Calculated properties

crystal  space group  system  method  remark  result  expt.
trigonal InSiTe3  P-31m  -  CAM-B3LYP  -  calculated largest Eg near the Fermi energy 3.558 eV; calculated energy gap between occupied and unoccupied states 3.558 eV  -
monoclinic Zn5HgSe3Te3  Cm  Te-site Bi (Bi_Te) (site 2 of 3), 1/9 substitution  DFT-HSE06  -  calculated largest Eg near the Fermi energy 0.699 eV; calculated energy gap between occupied and unoccupied states 0.000 eV  -
CuAlTe2  I-42d  Ru substituting for Cu, 1 in 8  DFT-r2SCAN  -  calculated largest Eg near the Fermi energy 0.878 eV; calculated energy gap between occupied and unoccupied states 0.878 eV  undoped CuAlTe2 (I-42d): band gap 2.06 eV
eulytite-type Bi4Ge3O12  -  Bi-site Ta (Ta_Bi), 1/8 substitution  SCAN  doubtful: the run may have ended in a false, metastable or unconverged electronic or spin state  calculated largest Eg near the Fermi energy 2.526 eV  undoped Bi4Ge3O12 (eulytite, I-43d): band gap 4.1 eV (298 K, approximate)
Sc3GaN4  C2/m  neutral N vacancy (next to 1 Ga and 5 Sc), 32-atom cell  SCAN+rVV10  -  calculated largest Eg near the Fermi energy 0.697 eV; calculated energy gap between occupied and unoccupied states 0.000 eV  -
tetragonal WBi2O6  P42/mnm  neutral Bi monovacancy (V_Bi), calculated in a cell of 36 atoms  HLE16  -  calculated largest Eg near the Fermi energy 0.919 eV; calculated energy gap between occupied and unoccupied states 0.000 eV  -
orthorhombic VNbTi2O8  Immm  Ti-site Zr (Zr_Ti), 1/8 substitution  DFT-HSE06  doubtful  calculated largest Eg near the Fermi energy 2.142 eV  -
K5PdO2Br  P4/mmm  neutral K interstitial, 36-atom cell  DFT-HSE06  -  calculated largest Eg near the Fermi energy 0.961 eV; calculated energy gap between occupied and unoccupied states 0.345 eV; total spin magnetic moment of the cell 1 μ_B; maximum spin magnetic moment on a single atom 0.017 μ_B  -
cubic InMgCl3  Pm-3m  -  DFT-HSE06  -  calculated largest Eg near the Fermi energy 4.369 eV; calculated energy gap between occupied and unoccupied states 4.369 eV  -
rhombohedral Sr4N2BrI  R-3m  -  DFT-HSE06  -  calculated largest Eg near the Fermi energy 2.805 eV; calculated energy gap between occupied and unoccupied states 2.805 eV  -
rhombohedral SnMn2CaO6  R3  Sn-site In (In_Sn), 1/4 substitution  DFT-HSE06  -  calculated largest Eg near the Fermi energy 0.490 eV; calculated energy gap between occupied and unoccupied states 0.000 eV; total spin magnetic moment of the cell 31 μ_B; maximum spin magnetic moment on a single atom 4.185 μ_B  -
BaTiAs2O8  P-3  Cl substituting for O (4-fold site), 1 in 24  LC-ωPBE  doubtful  calculated largest Eg near the Fermi energy 6.675 eV  -